{"compound": "AgCuIn₂Se₄", "space_group": "I4̄", "method": "r2SCAN+rVV10", "net magnetic moment [μB/atom]": 0.00}
{"compound": "NaAgGa2Te4", "space_group": "I-4", "method": "DFT-r2SCAN", "net magnetic moment [μB/atom]": 0.00}
{"compound": "USbSe", "space_group": "P4/nmm", "experimental value": "volume = 25.20 Å³/atom (diffraction)", "method": "DFT-r2SCAN", "volume [Å³/atom]": 26.4}
{"compound": "CsBrF", "space_group": "I4/mmm", "method": "r2SCAN+rVV10", "density [g/cm³]": 4.31, "energy above competing phases [meV/atom]": -20, "cohesive energy [eV/atom]": 3.05}